DFT results

ZrHfN2 in P4/mmm
functional: PET-MAD-S 1.6 (machine-learned potential)
average volume per atom: 11.9 Å^3/atom

magnesium fluoride in R-3m, no. 166
functional: PBE+D3(BJ)
average volume per atom: 11.4 Å^3/atom
experiment: MgF2 (P42/mnm): volume 10.73 Å³/atom (diffraction)

Cu2MnZrF8 in I-4
functional: PBE+U
average volume per atom: 12.6 Å^3/atom

beta-titanium
functional: RPBE
average volume per atom: 17.8 Å^3/atom
experiment: volume 17.68 Å³/atom (298 K, diffraction)